First-principles data

At the GGA-PBE level, monoclinic ZnS2O7 (#5) shows an average volume per atom of 12.6 Å^3/atom.

At the HSE level, tetragonal Ca2TiSiO6 (#87) shows an average volume per atom of 10.1 Å^3/atom. As measured, Ca2TiSiO6 (Fm-3m) has a volume of 10.17 Å³/atom (diffraction).